Calculations on RbZn2AsTe (space group P3m1) with HSE06 with spin-orbit coupling yield a spin splitting at the conduction edge in HSE06 of 0.000 meV, a band gap with spin-orbit coupling in HSE06 of 1.16 eV, a spin splitting at the valence edge in HSE06 of 0.000 meV, a Rashba coefficient of the conduction edge in HSE06 of 0.05 eV Å, a Rashba coefficient of the valence edge in HSE06 of 0.00 eV Å and an excess of the least direct gap over the band gap with spin-orbit coupling in HSE06 of 0.00 eV.
Calculations on BiAuO2 (bismuth gold oxide) (space group P21/m) with r²SCAN yield a density of 10.37 g/cm³ and a cohesive energy of 3.66 eV/atom.
With r²SCANh, we obtain for KNa(IO3)2 (space group R3) a volume of 17 Å³ per atom.
Calculations on KAuPo2 (space group P4/mbm) with r²SCAN, of the electrons alone, at long wavelengths yield a birefringence of 1.703 and a refractive index of 3.580.
With HSE06, we obtain for RbAlMo2O8 (rubidium aluminum molybdenum oxide) (space group P-3m1) a static dielectric constant of 7.
Calculations on RbOH (space group Cmc21) with PBEsol, quasi-harmonic to first order yield a mean linear thermal expansion at 300 K by PBEsol of 48.0 10⁻⁶/K and a mean Grüneisen parameter at 300 K by PBEsol of 1.93.
With HSE06, we obtain for CaB2C4 (space group Amm2) a formation energy of -0.3 eV per atom.
Calculations on cubic perovskite SrThO3 with the Bethe-Salpeter equation (on r²SCAN's bands) yield a binding energy of the lowest singlet exciton by the Bethe-Salpeter equation of 0.273 eV and a height of the lowest singlet exciton above the lowest triplet of 16.2 meV.
With HSE06, we obtain for KBaScF6 (potassium barium scandium fluoride) (space group Imm2) a calculated band gap of 8.2 eV.
With G₀W₀@r²SCAN, we obtain for Rb4Au3Cl (rubidium gold chloride) (space group Im-3m) (start: r²SCAN) a least direct gap by G0W0 from r2SCAN of 2.65 eV and an excess of the least direct gap over the band gap by G0W0 from r2SCAN of 0.00 eV.
Calculations on TlCuZrTe3 (thallium copper zirconium telluride) (space group P21/m) with HSE06 yield a calculated band gap of 0.7 eV.
With r²SCAN, we obtain for B2 RuGa (space group Pm-3m) a formation energy of -0.3 eV per atom. Experiment gives RuGa (Pm-3m) a formation enthalpy of -70.8 kJ/mol (powder, high-temperature direct synthesis calorimetry).
Calculations on Tl2Cu2ZrSe4 (thallium copper zirconium selenide) (space group C2/m) with r²SCAN yield a density of 7.36 g/cm³, an energy above competing phases of 3 meV/atom and a cohesive energy of 3.88 eV/atom.
Calculations on YBeI (yttrium beryllium iodide) (space group P-3m1) with GGA-PBE yield a formation energy of -0.7 eV per atom.
Calculations on ZrOsTe (zirconium osmium telluride) (space group F-43m) with GGA-PBE yield a formation energy of -0.4 eV per atom.
Calculations on K5CdAs2 (potassium cadmium arsenide) (space group P-3m1) with r²SCAN+rVV10 yield a volume of 42 Å³ per atom.